Computed values

- Cu2ScZn in Fm-3m: mBEEF density of states within about 0.2 eV of the Fermi energy 0.572 states/eV per atom, mean magnitude of the group velocity on the Fermi surface 5.393 10⁵ m/s
- Co2SnTi in P4/mmm, -1% equibiaxial strain in (001): DFT-PBEsol density of states within about 0.2 eV of the Fermi energy 0.808 states/eV per atom, mean magnitude of the group velocity on the Fermi surface 1.937 10⁵ m/s, spin polarization near the Fermi level -29.90 %, largest local spin magnetic moment μ_spin 0.723 Bohr magnetons, strain energy Es 2.571 meV/atom, mean in-plane stress σ∥ (positive = tensile) -3.042 GPa; vs measured: unstrained Co2SnTi (Fm-3m): ordered moment = 1.03 μB (for Co, Moment per Co)
- GeNiV in P-6m2: MS1 density of states within about 0.2 eV of the Fermi energy 0.997 states/eV per atom, mean magnitude of the group velocity on the Fermi surface 1.941 10⁵ m/s
- F6SrW in Fm-3m, input cell with Fm-3m symmetry: DFT (LDA) (remark: doubtful: the average over energy may be far from the value at the Fermi level itself, and can even change the other way) density of states within about 0.2 eV of the Fermi energy 1.840 states/eV per atom
- AlCo2Ge in Fm-3m: r²SCAN+SOC density of states within about 0.2 eV of the Fermi energy 0.267 states/eV per atom, largest local spin magnetic moment μ_spin 0.761 Bohr magnetons, largest single-atom μ_orb (magnitude) 0.019 Bohr magnetons
- HfZrIr2Co2In2 in P-4m2, -0.8% biaxial strain in the (001) plane: DFT (r2SCAN) density of states within about 0.2 eV of the Fermi energy 0.316 states/eV per atom, spin polarization near the Fermi level 75.84 %, largest local spin magnetic moment μ_spin 1.388 Bohr magnetons, orbital magnetic moment of the most magnetic element 0.033 Bohr magnetons, mean in-plane stress σ∥ (positive = tensile) -1.761 GPa
- Au2InBi in P4/mmm, -2.25% uniaxial strain along [100]: hybrid DFT (HSE06) (remark: doubtful: the k-mesh, or the interpolation on it, may be too coarse) density of states within about 0.2 eV of the Fermi energy 0.416 states/eV per atom, mean magnitude of the group velocity on the Fermi surface 9.702 10⁵ m/s, strain energy Es -2.341 meV/atom, σ_uniaxial (tensile > 0) 0.998 GPa
- GeSi5Ti3 in C2, -1.5% [100] uniaxial strain: DFT (r2SCAN) density of states within about 0.2 eV of the Fermi energy 0.387 states/eV per atom, strain energy Es 3.183 meV/atom, σ_uniaxial (tensile > 0) -4.851 GPa
- Ga2MnNiZn4 in P4/mmm: DFT (r2SCAN) (remark: not the ground state) density of states within about 0.2 eV of the Fermi energy 0.412 states/eV per atom, spin polarization near the Fermi level -29.85 %, largest local spin magnetic moment μ_spin 3.929 Bohr magnetons
- Zr6CrSb2 in P-62m, -0.5% uniaxial strain along [1-100]: DFT (r2SCAN) density of states within about 0.2 eV of the Fermi energy 0.844 states/eV per atom, strain energy Es 0.091 meV/atom, σ_uniaxial (tensile > 0) -0.318 GPa
- Ir4Ni3 in I4/mmm: DFT (LDA) density of states within about 0.2 eV of the Fermi energy 1.434 states/eV per atom
- Mo2Ta2W3 in R-3m: DFT-PBEsol density of states within about 0.2 eV of the Fermi energy 0.416 states/eV per atom, polycrystalline shear modulus in the Voigt-Reuss-Hill approximation 124.7 GPa, E_Hill 325.6 GPa, elastic stiffness coefficient c11 443.2 GPa, elastic stiffness coefficient c12 192.8 GPa, elastic stiffness coefficient c13 208.8 GPa